r2SCAN+U+rVV10 gives orthorhombic WO2Cl2 (tungstyl chloride) (space group Pmc2_1, orthorhombic) a bulk modulus B0 of 34 GPa.
r2SCAN meta-GGA predicts that hexagonal Sc3N (space group P6_3/mmc, hexagonal) (remark: the magnetic order is undecided) has a maximum local magnetic moment of 0.45 μ_B, a μ_0M_s of 0.17 T, a magnitude of the spin polarisation of the Fermi-level density of states of 13 % and an energy gain of the FM state over the most stable alternative spin configuration of 0.0 meV per magnetic atom.
r2SCAN+U predicts that triclinic NaFe4In5Mo6O32 (space group P1, triclinic) has a rigidity modulus of 37 GPa and a Young modulus of 97 GPa.
r2SCAN+rVV10 gives a triclinic ordered W0.5Mo0.5S4(001) slab (space group P1, triclinic) a surface energy σ of 0.11 J/m2.
r2SCAN meta-GGA predicts that trigonal Fe2CuGe (space group P-3m1, trigonal) has a formation energy from the elements of -0.03 eV atom⁻¹.
r2SCAN+U gives monoclinic FeSc3O6 (space group C2, monoclinic) a maximum local magnetic moment of 4.02 μ_B, a μ_0M_s of 0.00 T and an energy gain of the FM state over the most stable alternative spin configuration of -57 meV per magnetic atom.
r2SCAN+rVV10 gives monoclinic RhInSb2 (space group P2_1/c, monoclinic) a volumetric mass density of 8.42 g cm⁻³, a formation energy ΔEcp relative to the most competing phases of 135 meV atom⁻¹, an atomization energy per atom of 3.80 eV atom⁻¹ and a DOS at EF of 0.36 per eV per atom.
r2SCAN meta-GGA gives trigonal Y6O8(O2) (space group P-3m1, trigonal) a net spin moment of 0.00 Bohr magnetons per atom.
DFT (PBEsol) gives Hf3V2C2 (space group I4/mmm) a net spin moment of 0.00 Bohr magnetons per atom.
r2SCAN meta-GGA predicts that trigonal HoTi3Sn (space group P-3, trigonal) (remark: 4f moments left out; the magnetic order is undecided) has a net spin moment of 0.10 Bohr magnetons per atom.
DFT (PBEsol) gives hexagonal Nb3V2N6 (space group P6_3/mcm, hexagonal) a rigidity modulus of 178 GPa and a Young modulus of 439 GPa.
r2SCAN meta-GGA gives tetragonal BaTi2Bi2 (space group I4/mmm, tetragonal) a net spin moment of 0.00 Bohr magnetons per atom.
r2SCAN+rVV10 gives a trigonal Te2SeO9(11-26) slab (space group P-3c1, trigonal) a surface energy σ of 1.23 J/m2.
r2SCAN meta-GGA gives tetragonal InMoN2 (space group P4_2/mmc, tetragonal) a formation energy from the elements of -0.03 eV atom⁻¹.
DFT (PBEsol) gives hexagonal SrC2 (strontium acetylide) (space group P-6m2, hexagonal) a V/N of 18.5 Å³ per atom. Experimentally, SrC2 (I4/mmm) has a volume of 19.09 Å³/atom (diffraction).
r2SCAN meta-GGA gives orthorhombic Au2RuO6 (space group Ccce, orthorhombic) a volumetric mass density of 7.84 g cm⁻³, a formation energy ΔEcp relative to the most competing phases of 174 meV atom⁻¹ and an atomization energy per atom of 3.66 eV atom⁻¹.
r2SCAN meta-GGA gives Ba6AuScHf2Ti2O18 (space group I4/mmm) a rigidity modulus of 101 GPa and a Young modulus of 251 GPa.
r2SCAN+U gives monoclinic Mn3SiO8 (space group P2/m, monoclinic) a net spin moment of 0.00 Bohr magnetons per atom.
r2SCAN+DMFT at 600 K with a fixed double counting gives rhombohedral Mo3C2 (space group R-3c, rhombohedral) a magnetic-ion share of the DMFT DOS at the gap edge where that share is smaller (0 if gapless or if a wide band sets the gap) of 0.00 %.
r2SCAN+rVV10 predicts that triclinic Sn2O (space group P-1, triclinic) has a volumetric mass density of 5.78 g cm⁻³, a formation energy ΔEcp relative to the most competing phases of 133 meV atom⁻¹, an atomization energy per atom of 4.10 eV atom⁻¹ and a DOS at EF of 0.01 per eV per atom.
r2SCAN meta-GGA gives orthorhombic Sr3AsN (space group Pnma, orthorhombic) a V/N of 26.4 Å³ per atom.
r2SCAN meta-GGA gives monoclinic Mn3Si8B48 (space group Pm, monoclinic) (remark: the magnetic order is undecided) a maximum local magnetic moment of 3.90 μ_B, a μ_0M_s of 0.10 T, a magnitude of the spin polarisation of the Fermi-level density of states of 26 % and an energy gain of the FM state over the most stable alternative spin configuration of -10 meV per magnetic atom.
r2SCAN meta-GGA predicts that hexagonal WReB4 (space group P-6m2, hexagonal) has a formation energy from the elements of -0.40 eV atom⁻¹.
r2SCAN+rVV10 predicts that monoclinic BiMg2Se3F (space group P2_1/m, monoclinic) has a volumetric mass density of 4.88 g cm⁻³, a formation energy ΔEcp relative to the most competing phases of 116 meV atom⁻¹ and an atomization energy per atom of 3.67 eV atom⁻¹.